Computed values

trigonal S in P3$_{1}$21, trigonal
functional: GGA-PBEsol
calculated electronic band gap: 2.5 eV
lab value: S (Fddd): band gap = 2.5 eV

tetragonal MnPtCo$_{6}$ in P4/mmm, tetragonal
functional: GGA-PBEsol
remark: not the ground state
lattice constant a: 5.028 Å
c: 3.526 Å
mass density: 11.24 g cm⁻³
avg. NN distance r$_{NN}$: 2.470 Å
shortest Mn–neighbor distance in the first coordination shell: 2.468 Å
longest center-to-vertex distance in the Mn coordination polyhedron: 2.514 Å

InGaAlN3 in P3m1
functional: GGA-PBE
remark: without LO-TO splitting
highest optical phonon frequency at Γ: 723 cm⁻¹

trigonal CdMnSSe in P3m1, trigonal, ferromagnetic configuration
functional: HSE06 hybrid DFT
calculated electronic band gap: 1.4 eV

open-framework Si (Si24)
functional: EDIP (force field)
bulk modulus: 92 GPa
lab value: bulk modulus = 91 GPa (powder, synchrotron X-ray diffraction in a diamond anvil cell)

HfNbN2 in P-6m2
functional: SevenNet-0 (machine-learned potential)
softest optical mode frequency at q = 0 (negative if unstable): 113.3 cm⁻¹

forsterite (Mg2SiO4) in Pnma, +1.6% uniaxial strain along [100], other dimensions held
functional: GGA-PBEsol
calculated direct gap E$_{g}$,dir: 4.635 eV
lab value: unstrained Mg2SiO4 (Pnma): optical gap = 8.4 eV (optical absorption and reflectivity)

cubic Ba$_{2}$ZrSnO$_{6}$ in Fm-3m, cubic
functional: HSE06@PBE
calculated direct gap E$_{g}$,dir: 5.633 eV
lab value: BaZr0.5Sn0.5O3 (alloy, Pm-3m): band gap = 4.2 eV (UV-vis diffuse reflectance at room temperature)

monoclinic Hf$_{2}$Zr$_{3}$VN$_{6}$ in C2, monoclinic, -1.5% axial strain in the [010] direction
functional: r2SCAN meta-GGA
longest center-to-vertex distance in the Hf coordination polyhedron: 2.251 Å
average lateral strain: 0.429 %

orthorhombic HfSi in Pnma, orthorhombic, with the lattice vectors of TiSi
functional: GGA-PBEsol
avg. NN distance r$_{NN}$: 2.453 Å
mean distance between the hafnium site and the 7 closest atoms: 2.607 Å

orthorhombic PdAuGe$_{2}$ in Pmn2$_{1}$, orthorhombic
functional: GGA-PBE
E$_{f}$: -0.2 eV/atom

hexagonal NaLaCu$_{10}$ in P6/mmm, hexagonal
functional: PET-OMat-S (machine-learned potential)
E$_{f}$: -0.1 eV/atom

tetragonal La$_{2}$Pd$_{2}$Cd in P4/mbm, tetragonal
functional: PBE+SOC
remark: doubtful
electronic density of states near the Fermi level (within about 0.2 eV): 0.702 states/eV per atom

rhombohedral Y$_{2}$ScAlN$_{4}$ in R-3m, rhombohedral
functional: WC
remark: doubtful: the gap is so narrow that the bands may be inverted
hole effective mass (harmonic mean over directions): 0.403 mₑ

24R-SiC, biaxially strained by +2% in the (0001) plane
functional: MACE-MPA-0 (machine-learned potential)
atomic volume: 11 Å³/atom
lab value: unstrained SiC (24-layer polytype, R3m): volume = 10.37 Å³/atom (diffraction)

GeSc2S2Te2 in I-4m2
functional: PW91
calculated direct gap E$_{g}$,dir: 0.531 eV

GaNbTe$_{2}$Se$_{2}$, nanosheet
functional: GGA-PBE
calculated electronic band gap: 0.0 eV

orthorhombic B$_{3}$N$_{2}$P in Imm2, orthorhombic, +1.5% [001]/[100] shear strain
functional: MACE-MPA-0 (machine-learned potential)
remark: without LO-TO splitting
highest optical phonon frequency at Γ: 687 cm⁻¹

orthorhombic GeSi$_{3}$C$_{4}$ in Pmm2, orthorhombic
functional: DFT-LDA
atomic volume: 11 Å³/atom

O1-NiO2 in P-3m1, +1% biaxial strain in the (0001) plane, other dimensions held
functional: DFT-LDA
calculated electronic band gap: 0.6 eV

trigonal Sn$_{3}$SeTe$_{2}$ in P-3m1, trigonal, biaxially strained by -2.25% in the (0001) plane
functional: WC
atomic volume: 29 Å³/atom

tetragonal Ni$_{6}$SbS$_{2}$ in I4mm, tetragonal
functional: optB88-vdW
E$_{f}$: -0.3 eV/atom

orthorhombic EuAl$_{2}$Se$_{4}$ in Cccm, orthorhombic
functional: PBE+U
atomic volume: 27 Å³/atom

rhombohedral HgZnSe$_{2}$ in R3m, rhombohedral, biaxially strained by +2% in the (0001) plane, cell otherwise fixed
functional: GGA-PBEsol
ΔE vs. the undeformed cell: 6.711 meV per atom
mean in-plane stress σ$_{∥}$ (positive = tensile): 2.288 GPa

rhombohedral La$_{4}$Ti$_{3}$O$_{12}$ in R-3, rhombohedral
functional: SevenNet-l3i5 (machine-learned potential)
atomic volume: 13 Å³/atom
lab value: volume = 12.33 Å³/atom (diffraction)

orthorhombic Ag$_{2}$O$_{3}$ in Fdd2, orthorhombic, +0.8% axial strain in the [001] direction
functional: GGA-PBE
calculated direct gap E$_{g}$,dir: 0.589 eV

WNbS$_{3}$Se, nanosheet, uniaxially strained in-plane by +1.5%, normal to a shortest lattice vector
functional: DFT-LDA
remark: doubtful
vacuum work function: 6.1 eV

orthorhombic In$_{4}$Te$_{2}$SeS in Fmm2, orthorhombic, under 4 GPa
functional: PET-OMAD-S (machine-learned potential)
atomic volume: 25 Å³/atom

Sc2InGaS6 in R3
functional: GGA-PBEsol
mass density: 3.815 g cm⁻³
avg. NN distance r$_{NN}$: 2.482 Å
lattice constant a: 6.391 Å
c: 17.23 Å
mean distance between the sulfur site and the 4 closest atoms: 2.557 Å

tetragonal CaTa$_{2}$O$_{6}$ in P4$_{2}$/mnm, tetragonal, biaxially strained by +0.8% in the (100) plane
functional: PBE0@PBE
calculated electronic band gap: 5.1 eV
lab value: unstrained CaTa2O6 (phase not stated): band gap = 4.0 eV

tetragonal SiO$_{2}$ in I4$_{1}$/amd, tetragonal, under 4 GPa
functional: PET-OMat-S (machine-learned potential)
relative enthalpy ΔH vs. the P41212 polymorph: 113.5 meV per atom

tetragonal LiCu$_{4}$PBi$_{2}$ in P4/mmm, tetragonal
functional: revTPSS
calculated electronic band gap: 0.0 eV